Calculated properties

ordered In₀.₅Ga₀.₅As (space group Cm) (-2% equibiaxial strain in (001)) was studied in PET-MAD-S 1.6 (machine-learned potential), where its energy relative to the unstrained cell equals 7.825 meV/atom and its mean in-plane stress, positive in tension equals -2.502 GPa.
Within MEAM (force field), MnFeCo (space group I4mm) is found to have a shear modulus (Hill average) of 56.49 GPa, a Young's modulus (Hill average) of 153.0 GPa, an elastic constant C11 of 269.4 GPa, an elastic constant C12 of 103.2 GPa, an elastic constant C13 of 154.2 GPa and an elastic constant C33 of 216.3 GPa.
Mo₃ReS₄Se₄ (space group Pm) (+2.4% equibiaxial strain in (001)) was studied in TPSS, where its density of states within about 0.4 eV of the Fermi level equals 0.278 states/eV per atom.
3R-ScCuO₂ (+0.75% shear, axes [112̄0] and [11̄00]) was studied in PBEsol (remark: doubtful), where its electron effective mass equals 0.65 electron masses.
W₂Fe₂₁C₆ (space group Fm3̄m) was studied in PBE, where its formation energy equals 0.01 eV per atom.
Al₆P₅N (space group P31m) was studied in GFN1-xTB (tight binding) (remark: without LO-TO splitting), where its highest zone-center phonon equals 419 cm⁻¹.
Within PBE, AlPt (space group P2₁3) (at the lattice parameters of MgPt) is found to have a density of states within about 0.2 eV of the Fermi level of 0.203 states/eV per atom.
MoSTe (space group R3m) (pressurized to 1 GPa) was studied in PBE+D3(BJ), where its electron effective mass equals 0.55 electron masses.
Sc₂Fe₁₇C₃ (space group R3̄m) was studied in WC (remark: doubtful: it includes the strain energy of another functional's geometry), where its formation energy equals -0.09 eV per atom.
Within LDA, Zr₂TiO₆ (space group P3̄m1) is found to have a calculated band gap of 1.82 eV.
Within MACE-MPA-0 (machine-learned potential), CaZrTa2O8 (space group C2) (-0.5% biaxial strain in the (100) plane) is found to have an energy relative to the unstrained cell of 0.600 meV/atom and a mean in-plane stress, positive in tension of -1.593 GPa.
Within HSE06@PBE, a sheet of MgSnS₂ (ε = +4% along the shortest lattice translation, zero transverse strain) (remark: doubtful) is found to have an electron affinity of 4.58 eV.
Within r2SCAN, NbTa3 (space group Cmmm) is found to have a volume of 18.1 Å³ per atom.
Mo5Al3 (space group I4/mcm) was studied in LDA, where its formation energy equals -0.14 eV per atom.
Within GW (G0W0@PBE), ordered TlCl₀.₅Br₀.₅ (space group P4/mmm) is found to have a calculated band gap of 3.27 eV.
Mg₂ZnO₃ (space group P3̄m1) (-2% equibiaxial strain in (0001)) was studied in LDA, where its lowest optical phonon at the zone centre (negative if imaginary) equals 153.3 cm⁻¹.
Within MACE-MPA-0 (machine-learned potential), CdZnSn₂O₆ (space group R3) (R3 atomic arrangement with 54% mixed pairs) is found to have a volume of 12.9 Å³ per atom.
Within PBE, Ba2TiSnO6 (space group P4/mmm) (-1% biaxial strain in the (001) plane) is found to have an energy relative to the unstrained cell of 2.769 meV/atom and a mean in-plane stress, positive in tension of -3.021 GPa.
Within LDA, indium(I) bromide (InBr) (space group Cmcm) (under uniaxial strain of +2% in the [100] direction, other dimensions fixed) is found to have a calculated smallest direct gap of 0.922 eV. When unstrained InBr (Cmcm) is measured, the smallest direct gap is 2.33 eV (2 K, polarised reflection).
Within PBE, MoRu₂Al (space group Fm3̄m) (remark: without LO-TO splitting) is found to have a highest zone-center phonon of 309 cm⁻¹.
Within PBEsol, PbZr3O4F6 (space group Fm-3m) (at 4 GPa) is found to have a lattice constant a of 10.82 Å, a density of 6.911 g/cm³, a mean distance to the nearest neighbour of 2.164 Å, a shortest distance from O to its first shell of neighbours of 2.125 Å, a longest distance from O to its first shell of neighbours of 2.125 Å and a change in volume of -2.184 %.
Rb₂N₂O₃S₃ (space group Pm) was studied in revPBE (remark: doubtful), where its electron effective mass equals 1.43 electron masses.
Within PBE0, Si₃Ge₂Sn (space group Imm2) is found to have a calculated smallest direct gap of 1.609 eV.
theta-alumina (-1% uniaxial deformation along [001]) was studied in rigid-ion Morse (force field), where its energy relative to the unstrained cell equals 0.692 meV/atom and its uniaxial stress, positive in tension equals -2.404 GPa.
Within PBE0@PBE, GeSnZr2O6 (space group P4/mmm) (at 4 GPa) is found to have a calculated smallest direct gap of 3.467 eV.
Within revPBE, a sheet of Nb₂Mo₂S₅Se₃ (strained +1% along both in-plane axes) is found to have a density of states within about 0.2 eV of the Fermi level of 0.543 states/eV per atom.
Within PET-MAD-S 1.6 (machine-learned potential), Ca₃GeSe₄ (space group Pm3̄m) is found to have a lowest optical phonon at the zone centre (negative if imaginary) of -134.1 cm⁻¹.
Nb₃VN₄ (space group Pm3̄m) was studied in PBE, where its volume equals 10.4 Å³ per atom.
Within SCAN, HfNbAlC (space group P3m1) (remark: doubtful: it includes the strain energy of another functional's geometry) is found to have a formation energy of -0.70 eV per atom.
Within PBE, Fe₂CoNi (space group P2/m) ((100) in-plane biaxial strain of -2.4%, no out-of-plane cell relaxation) is found to have a magnetic moment of 1.88 μB per atom.
Within EAM (force field), AgCuAl (space group P3m1) is found to have a volume of 15.4 Å³ per atom.
Within mBJ, WMoS₂Se₂ (space group Cm) (+2.4% uniaxial deformation along [001]) is found to have a calculated band gap of 0.92 eV. As measured, WMoS2Se2 (alloy, P63/mmc) has an optical gap of 1.74 eV (nanostructure, UV-Vis absorbance).